DFT results

PbAl2TiO6 in P4/mmm, at 2.5 GPa; mBJ (remark: doubtful); electron effective mass: 1.10 electron masses
h-ScN in P6_3/mmc, #194; GLLB-SC; calculated smallest direct gap: 2.525 eV; vs observed: ScN (rock-salt, Fm-3m): smallest direct gap 2.1 eV
CdZnSSe in Pmm2, -1% biaxial strain in the (010) plane; PBE; lattice constant a: 4.034 Å; lattice constant b: 4.159 Å; lattice constant c: 5.827 Å; density: 4.906 g/cm³; mean distance to the nearest neighbour: 2.453 Å; shortest distance from Se to its first shell of neighbours: 2.482 Å
BN in P-6m2, #187; LDA; volume: 8.5 Å³ per atom; vs observed: BN (F-43m): volume 5.91 Å³/atom (diffraction)